Simulation summary

PET-OMat-S (machine-learned potential) run on Ba3 I2 N4 Sr1 [P1] finished: mean atomic volume = 27.1 Å³/atom
HSE run on Ir1 Si1 Y2 [Amm2], under uniaxial strain of -1% in the [001] direction finished: mean atomic volume = 21.9 Å³/atom
EAM (force field) run on Ag3 Cu2 [Immm] finished: mean atomic volume = 15.4 Å³/atom
BEEF-vdW run on Ba1 Cu2 Mg2 [I4/mmm] finished: mean atomic volume = 24.5 Å³/atom
LDA run on Ir1 Ni1 Pt2 Ta2 Zn2 [C222] finished: mean atomic volume = 14.1 Å³/atom
BEEF-vdW run on ordered Ta0.5Nb1.5Ni [Amm2], biaxially strained by -2.4% in the (100) plane finished: mean atomic volume = 15.6 Å³/atom
GGA-PBEsol run on Zr3PdZn2 [P4/mmm] finished: mean atomic volume = 17.9 Å³/atom
HSE run on C1 Si5 Y8 [I-4], biaxially strained by +1.2% in the (001) plane finished: mean atomic volume = 23.7 Å³/atom
SCAN run on Ge4 Hf1 Ta2 V4 Zr1 [I4mm] finished: mean atomic volume = 15.6 Å³/atom
HSE run on LaGaOS2 [Pca21] finished: mean atomic volume = 20.2 Å³/atom
GGA-PBEsol run on TiTeH2 [Cm] finished: mean atomic volume = 11.7 Å³/atom
r2SCAN+SOC run on Ag1 Sn1 Zr2 [I4/mmm] finished: mean atomic volume = 20.9 Å³/atom
r²SCAN run on β-tin [I41/amd], biaxially strained by +2% in the (110) plane finished: mean atomic volume = 28.3 Å³/atom; vs observed: unstrained Sn (I41/amd): volume = 27.05 Å³/atom (diffraction)
HSE06+D3(BJ) run on Pt2Se3Te [P3m1], at 1 GPa finished: mean atomic volume = 19.7 Å³/atom
HSE run on Bi1 Hf1 Ni1 [F-43m], biaxially strained by +3% in the (110) plane finished: mean atomic volume = 20.5 Å³/atom
PET-OMAD-S (machine-learned potential) run on Ag2CuSiTe4 [I-42m], +3% uniaxial strain along [001] finished: mean atomic volume = 28.1 Å³/atom